Calculated properties

Within HISS, a (1 0 0) slab of ordered Cd₀.₄Zn₀.₆S₀.₈Se₀.₂ (Imm2) (film 7.9 angstroms in thickness) (remark: doubtful: it includes the strain energy of another functional's geometry) is found to have a surface energy of 0.44 J/m².

Within SOGGA, Sb substituting for Bi in Sr2Ti2Bi2OF2 (Fmmm) (1 in 8) is found to have a density of electronic states g(E) within roughly 0.4 eV on either side of the Fermi level of 0.357 states/eV per atom.

Within r²SCAN+rVV10, substitutional palladium on the silver site (Pd_Ag) in silver tetracyanoborate (P4̄3m) (substitution level 1/4) is found to have a total spin moment per cell of 1 μB and a largest on-site spin moment of 0.769 μB.

Within r²SCAN+SOC, neutral antisite tantalum on the tungsten sublattice (Ta_W) (site 4 of 6) in ordered Ta₀.₅Nb₀.₅W₇ (Cmmm) (relative to the pure elements, supercell of 32 atoms) (remark: doubtful: it includes the strain energy of another functional's geometry) is found to have a formation enthalpy of -0.37 eV.

Substitutional molybdenum on the niobium site (Mo_Nb) in Cu₃Nb₂O₈ (P1̄) (substitution level 1/4) was studied in HSE06 (remark: not the ground state), where its calculated HOMO-LUMO gap equals 0.541 eV, its total spin moment per cell equals 5 μB and its largest on-site spin moment equals 0.736 μB.

Within TM, substitutional tin on the gallium site (Sn_Ga) (site 5 of 6) in ordered In₀.₂₅Ga₀.₇₅P₀.₈₇₅As₀.₁₂₅ (R3m) (substitution level 1/18) (remark: doubtful: it includes the strain energy of another functional's geometry) is found to have a substitution energy of 1.53 eV.

Within HSE06, FeIr₂Pt (I4̄m2) is found to have a calculated band gap Eg of 0.00 eV.

Within BEEF-vdW, a neutral Au vacancy (5-fold site) in Ba2PdAu3Zn4 (P-4m2) (30-atom cell, from the pure elements) (remark: doubtful: it includes the strain energy of another functional's geometry) is found to have a formation enthalpy of 1.22 eV.

Within r2SCAN, substitutional fluorine on the oxygen site (F_O) in BaHfNbO₆Sr (F4̄3m) (substitution level 1/24) (remark: doubtful) is found to have a substitution energy of 1.00 eV.

Within AM05, substitutional mercury on the cadmium site (Hg_Cd) (site 1 of 4) in Cd₄Mg₃Se₂Te₅ (P1) (substitution level 1/8) is found to have a calculated largest energy gap near the Fermi level of 1.150 eV and a calculated HOMO-LUMO gap of 1.150 eV.

A (1 0 0) slab of nickel disulphide (Pnnm) (film 9.0 angstroms in thickness) was studied in HSE06 (remark: doubtful: it includes the strain energy of another functional's geometry), where its surface energy equals 0.52 J/m².

A neutral Ti vacancy (site 2 of 3) in ZrTi6VN4 (Amm2) (24-atom cell) was studied in MS2, where its density of electronic states g(E) within roughly 0.4 eV on either side of the Fermi level equals 0.574 states/eV per atom.

Within SevenNet-l3i5+D3(BJ) (machine-learned potential), substitutional fluorine on the phosphorus site (F_P) in chalcopyrite cadmium germanium diphosphide (I4̄2d) (substitution level 1/16) is found to have a substitution energy of -1.87 eV.

Ba3Se2Po (P-3m1) was studied in HSE06, where its formation energy per atom equals -2.12 eV per atom.

The (100) surface of SrScPt2Zn (I-4m2) (10.4 Å film) was studied in optB86b-vdW, where its WF equals 3.68 eV.

Within PBEsol+DMFT, Mn substituting for Nb in Ti2NbRu6Al3 (P-3m1) (1 in 4) is found to have a maximum PM-phase persistent d-shell moment of 2.938 μB and a max. d-shell μ_inst of 3.247 μB.

Within r2SCAN, a (101̄0) slab of Al₇Zn₂ (P3̄1m) (film 8.5 angstroms in thickness) is found to have a density of electronic states g(E) within roughly 0.2 eV on either side of the Fermi level of 0.295 states/eV per atom.

Within PBEsol, GaNaO₄Zn₂ (I4̄2m) is found to have a bulk modulus B0 of 114 GPa.

Within rev-vdW-DF2, the (110) surface of TiMnCoGe (F-43m) (6.1 Å film) (remark: doubtful: it includes the strain energy of another functional's geometry) is found to have a surface energy of 2.30 J/m².

Within mBEEF, the (110) surface of Sr2MgAg (P4/mmm) (8.3 Å film) is found to have a WF of 2.62 eV.

Within optB88-vdW, a (1 0 0) slab of ferruccite (sodium fluoborate) (film 6.8 angstroms in thickness) is found to have an E_vac − E_CBM of 1.83 eV.

Substitutional gallium on the titanium site (Ga_Ti) (site 2 of 2) in O₁₀Sr₄Ti₃ (I4/mmm) (x_Ga = 16.7%) was studied in PBEsol0 (remark: doubtful: the cells may be in different spin or electronic states, so their differences needn't come from the stated change), where its calculated largest energy gap near the Fermi level equals 3.101 eV. When O10Sr4Ti3 (I4/mmm) is measured, the band gap is 3.39 eV (film, 49.3 nm, in the basal plane, ellipsometry and reflectivity).

Within PBEsol, a (0 0 1) slab of platinum(IV) oxide (Pa3̄) (film 12.3 angstroms in thickness) is found to have a WF of 6.42 eV.

Within r2SCAN, I₅La₂ (P2₁/m) (remark: doubtful) is found to have a density of electronic states g(E) within roughly 0.4 eV on either side of the Fermi level of 0.552 states/eV per atom.

AsSc₂ (P4/nmm) was studied in r2SCAN, where its a equals 3.993 angstrom, its c equals 7.486 angstrom, its crystal density equals 4.587 g cm⁻³, its mean NN distance equals 2.781 angstrom and its mean separation ⟨d⟩ between scandium and its 5 closest neighbors equals 2.846 angstrom.

ordered Ga₀.₈Al₀.₂P₀.₆As₀.₄ (R3m) was studied in PBEsol, where its lowest zone-center optical phonon frequency (negative if imaginary) equals 46.22 cm^-1.

Cd₃S₂SnTe₂ (Pmm2) was studied in HSE06, where its calculated band gap Eg equals 0.00 eV.

Within optB88-vdW, a neutral vacancy on the gallium sublattice (V_Ga) (next to 5 Ga) in CuGa₆Sr (P4/mmm) (supercell size: 32 atoms) is found to have a density of electronic states g(E) within roughly 0.4 eV on either side of the Fermi level of 0.300 states/eV per atom.

Substitutional ruthenium on the iron site (Ru_Fe) (site 1 of 4) in CrFe₈Nb₃ (Cm) (substitution level 1/24) was studied in PBEsol (remark: doubtful), where its substitution energy equals 0.26 eV.

The (110) surface of SrWO4 (Cmc21) (3.7 Å film) was studied in PBEsol, where its E_vac − E_CBM equals 1.74 eV.

Within r2SCAN, a (0 0 1) slab of MoN₃Y (C2/c) (film 8.6 angstroms in thickness) is found to have a mean NN distance of 1.908 angstrom, a film thickness (nucleus to nucleus) of 7.772 angstrom and a smallest interatomic separation of 1.736 angstrom.

Within BEEF-vdW, substitutional gallium on the boron site (Ga_B) in BCu₂Rh₄Sc₂ (I4/mmm) (substitution level 1/4) (remark: doubtful: it includes the strain energy of another functional's geometry) is found to have a substitution energy of 1.95 eV.